Computed values

PBEsol+D3 gives monoclinic ordered NaAlSe0.5S1.5 (C2) a calculated direct band gap of 3.257 eV.

GLLB-SC gives tetragonal CuPS3 (P42/mnm) (at 4 GPa) a calculated direct band gap of 2.671 eV. In experiments on CuPS3 (P42/mnm) at ambient pressure, the band gap is 2.2 eV (298 K, UV-vis diffuse reflectance).

evGW0@PBEsol predicts that monoclinic Mg2ZnHg3O6 (magnesium zinc mercury oxide) (C2/m) has a calculated direct band gap of 3.227 eV.

HSE06 hybrid DFT predicts that tetragonal Ag4WO5 (silver tungsten oxide) (I4/m) (+2% biaxial strain in the (001) plane, other dimensions held) has a calculated direct band gap of 1.063 eV.

DD-r²SCANH gives dimorphite (As4S3) (Pnma) (remark: doubtful: the cell may not be fully relaxed) a calculated direct band gap of 3.540 eV.

mBJ gives tetragonal Bi2GeS4 (I-4m2) (remark: doubtful: the gap is so narrow that the bands may be crossed or inverted) a calculated direct band gap of 0.099 eV.

GLLB-SC gives trigonal P2Pb3Se6 (P-3) (-2% uniaxial strain along [1-100]) a calculated direct band gap of 2.039 eV.

N12-SX predicts that orthorhombic Ca3SnF2 (calcium tin fluoride) (Cmcm) (at 1 GPa) has a calculated direct band gap of 1.378 eV.

vdW-DF-cx gives MgHgSn2O6 (R3) a calculated direct band gap of 1.276 eV.

HSE06 hybrid DFT gives La2Hf2O7 (P21) (on the lattice of La2Ti2O7) a calculated direct band gap of 5.626 eV and an orientationally averaged effective hole mass (harmonic average) of 2.405 m₀.

HSE06 hybrid DFT gives monoclinic Rb2LaBiSe4 (rubidium lanthanum bismuth selenide) (P2/m) (at 1 GPa) a calculated direct band gap of 2.576 eV and an orientationally averaged effective hole mass (harmonic average) of 0.605 m₀.

evGW0@r²SCAN gives rhombohedral SrCu6F8 (strontium copper fluoride) (R-3) (+1.5% biaxial strain in the (0001) plane) a calculated direct band gap of 1.991 eV.

HSE06 hybrid DFT gives Pb7Se6Te (C2/m) a calculated direct band gap of 0.858 eV.

rev-vdW-DF2 predicts that MgGa2SiO6 (P-6m2) has a calculated direct band gap of 0.741 eV.

DFT (PBEsol) gives beta-tridymite SiO2 (P63/mmc) (+2.25% shear strain between [11-20] and [0001]) a calculated direct band gap of 5.421 eV. When unstrained SiO2 (P42/mnm) is measured, the optical gap is 8.75 eV (single crystal, 290 K, optical absorption threshold).

HSE06 hybrid DFT gives triclinic Nb3O5 (niobium oxide) (P1) a calculated direct band gap of 0.487 eV.

DSH gives orthorhombic ordered Ba0.5Sr0.5Ge2O3 (Amm2) a calculated direct band gap of 2.752 eV.

AK13 predicts that orthorhombic C2N2S2 (P212121) (on the lattice of C2N2Se2) has a calculated direct band gap of 3.287 eV.

HSE06+D3 gives monoclinic C14H18Ag2Cl4N2 (C2/m) (+3% biaxial strain in the (001) plane, other dimensions held) a calculated direct band gap of 1.851 eV, an energy relative to the unstrained structure of 0.982 meV atom⁻¹ and an average in-plane normal stress (+ tensile, − compressive) of 0.662 GPa.

r²SCAN0 predicts that trigonal Cd2S5TeZn4 (P3) (-4.5% biaxial strain in the (0001) plane) has a calculated direct band gap of 3.485 eV.

HSE12 gives monoclinic C3H9IGe (P21/m) (on the lattice of C3H9ISn) a calculated direct band gap of 5.517 eV.

r²SCAN0 predicts that monoclinic C2H12F6N6Ti (C2/m) (-1.2% biaxial strain in the (001) plane) has a calculated direct band gap of 5.436 eV.

HSE06 hybrid DFT gives cubic ClFH8N2 (F-43m) (at 5 GPa) a calculated direct band gap of 7.864 eV and an orientationally averaged effective hole mass (harmonic average) of 1.621 m₀.

r²SCAN+D3(BJ) gives InGaSSe (R3m) (-1.6% biaxial strain in the (0001) plane) a calculated direct band gap of 1.398 eV.

HSE06 hybrid DFT gives hexagonal TlLuTe2 (thallium lutetium telluride) (P63/mmc) (on the lattice of CsLuTe2) a calculated direct band gap of 2.682 eV, a GH of 11.09 GPa, a polycrystalline Young's modulus (Hill) of 27.34 GPa, an elastic tensor component C11 of 42.23 GPa, an elastic tensor component C12 of 9.59 GPa and an elastic tensor component C13 of 4.07 GPa.

HSE06 hybrid DFT gives rhombohedral AsHSr (R3m) (+1.5% biaxial strain in the (0001) plane) a calculated direct band gap of 2.382 eV, an orientationally averaged effective hole mass (harmonic average) of 0.274 m₀, a median photon energy hν for optical transitions of 5.286 eV, an energy relative to the unstrained structure of 2.154 meV atom⁻¹ and an average in-plane normal stress (+ tensile, − compressive) of 1.064 GPa.

HSE12 gives tetragonal Sr2AlNbO6 (strontium aluminum niobium oxide) (P4/mmm) (+2% uniaxial strain along [001]) a calculated direct band gap of 3.019 eV.

HSE12s predicts that a 2D slab of ordered MoSSe0.5Te0.5 (+0.8% biaxial strain in its plane) has a calculated direct band gap of 1.690 eV and an orientationally averaged effective hole mass (harmonic average) of 0.525 m₀.

rVV10 predicts that trigonal Sb4Se7Si (P-3m1) (on the lattice of SiBi4Se7) (remark: doubtful: the gap is so narrow that the bands may be crossed or inverted) has a calculated direct band gap of 0.057 eV.

HSE06 hybrid DFT predicts that monoclinic HfTi2PtSe8 (hafnium titanium platinum selenide) (P2/m) (+3.6% shear strain between [100] and [010]) (remark: doubtful) has a calculated direct band gap of 0.378 eV.

r²SCANh gives trigonal As2Sn2Te5 (P-3m1) (-1% biaxial strain in the (0001) plane) (remark: doubtful) a calculated direct band gap of 0.467 eV.

B3LYP predicts that CH3BCl5NSi (P21/m) has a calculated direct band gap of 6.886 eV.